r2SCAN+rVV10 run on RbHoSnI6 (space group P312) finished: V/N = 46.2 Å^3/atom
r²SCAN run on LaRu2B2 (space group Fddd) finished: V/N = 15.1 Å^3/atom
r2SCAN+rVV10 run on C8H18N4O6 (space group P21/c, no. 14) finished: V/N = 8.1 Å^3/atom; vs experiment: volume 8.67 Å³/atom (100 K, diffraction)
r²SCAN run on Sr2BiSbO6 (space group P21/c, no. 14) finished: V/N = 14.7 Å^3/atom
r²SCAN run on Ti9C2O4 (space group P-3c1, no. 165) finished: V/N = 11.3 Å^3/atom
r²SCAN run on Mg4VN4 (space group P-1, no. 2) finished: V/N = 11.5 Å^3/atom
r2SCAN+rVV10 run on YScSbTe (space group R3m, no. 160) finished: V/N = 27.4 Å^3/atom
r²SCAN run on Hf2Au8Al (space group Immm, no. 71) finished: V/N = 18.1 Å^3/atom
r2SCAN+rVV10 run on FeC3O3S (space group P-1, no. 2) finished: V/N = 15.9 Å^3/atom; vs experiment: volume 17.12 Å³/atom (180 K, diffraction)
r2SCAN+rVV10 run on YAg2Cl5 (space group C2/c, no. 15) finished: V/N = 25.0 Å^3/atom
r²SCAN run on PdSc2NpO8 (space group Cmmm, no. 65) finished: V/N = 12.3 Å^3/atom
r²SCAN run on Ti6CoSn2 (space group P-62m, no. 189) finished: V/N = 17.5 Å^3/atom
r²SCAN run on HfTi5Ru6 (space group Immm, no. 71) finished: V/N = 14.8 Å^3/atom
r²SCAN run on Mg8Ir (space group I4/mmm, no. 139) finished: V/N = 19.9 Å^3/atom
r²SCAN run on Nd4GaSbS9 (space group Aea2, no. 41) finished: V/N = 23.8 Å^3/atom; vs experiment: volume 23.14 Å³/atom (293 K, diffraction)
r2SCAN+rVV10 run on C9H13NO3 (space group P-1, no. 2) finished: V/N = 7.7 Å^3/atom
r2SCAN+rVV10 run on Na2LiLaBr6 (space group R3, no. 146) finished: V/N = 29.9 Å^3/atom
r2SCAN+rVV10 run on Ag2AuS2 (space group I4/mmm, no. 139) finished: V/N = 20.2 Å^3/atom
r²SCAN run on Nb4Ir5In (space group P4/mmm, no. 123) finished: V/N = 16.0 Å^3/atom
r²SCAN run on KCd2Zn2P3 (space group R-3m) finished: V/N = 22.5 Å^3/atom
r2SCAN+rVV10 run on K8O3Br2 (space group C2/m, no. 12) finished: V/N = 31.1 Å^3/atom
r²SCAN run on Cs3Ag(SeO4)2 (space group P-3m1) finished: V/N = 19.6 Å^3/atom
r2SCAN+rVV10 run on La2SnSe (space group I41/amd) finished: V/N = 31.9 Å^3/atom
r2SCAN+rVV10 run on K4Na2BiSb (space group P-6m2) finished: V/N = 37.8 Å^3/atom